DFT results

Compound	Symmetry	Case	Theory	Remark	Result	experiment
fcc nickel	-	Mg_Ni, 1 in 27	DFT-LDA	doubtful: it includes the strain energy of another functional's geometry	substitution energy -0.1 eV	-
zinc-blende gallium monophosphide	-	Na_Ga, 25% Na	HISS	-	calculated maximum gap around the Fermi energy 1.721 eV; calculated HOMO-LUMO gap 1.721 eV	undoped GaP (F-43m): band gap = 2.26 eV (300 K)
tetragonal Ca2PdIn	P4/mmm, #123	Hg_In, 1 in 8	r2SCAN meta-GGA	-	substitution energy -0.1 eV	-
triclinic cupric tungstate	-	(110) surface, 6.9 Å film	HISS	not the ground state; doubtful: this k-mesh is coarse for a metal	E_vac − E_VBM 8.6 eV	-